Simulation summary

LaInGa (P-6m2), +0.75% biaxial strain in the (10-10) plane
functional: PET-OMat-S (machine-learned potential)
E(ε) − E(0): 0.936 meV/atom
mean in-plane stress σ∥ (positive = tensile): 0.737 GPa

Ti3W9Al4 (C2), -0.8% biaxial strain in the (001) plane
functional: PBE
largest Ti–ligand distance in the first coordination shell: 3.123 Å
(001) out-of-plane strain: 0.447 %

In3GaTe4, ultrathin sheet
functional: HSE06
calculated bandgap: 1.9 eV

CoTa2O6 (P42/mnm)
functional: PBE+U
atomic volume: 12 Å³ per atom
expt.: volume 11.43 Å³/atom (diffraction)

Ta2PdSe6, sheet, +0.8% uniaxial strain in its plane, at right angles to a shortest lattice vector
functional: PBEsol
lattice constant a: 3.344 Å
unit-cell parameter b: 18.90 Å
mean nearest-neighbour distance: 2.521 Å
z_max − z_min of the atomic positions: 3.888 Å
distance from palladium to the closest atom in its first coordination shell: 2.453 Å
largest Pd–ligand distance in the first coordination shell: 2.453 Å

Ga4As3Sb (Pmm2)
functional: HSE06
calculated minimum vertical band gap: 0.969 eV
expt.: GaAs0.75Sb0.25 (alloy, F-43m): band gap 1.08 eV (film, 300 K, photoemission)

Sn2Si3 (Cm)
functional: GFN1-xTB (tight binding)
lowest optical phonon frequency at Γ (imaginary shown as negative): 14.39 cm⁻¹

Sr3CrN3 (P63/m)
functional: LDA
mean density of states in a window of roughly ±0.4 eV centred on EF: 0.302 states/eV per atom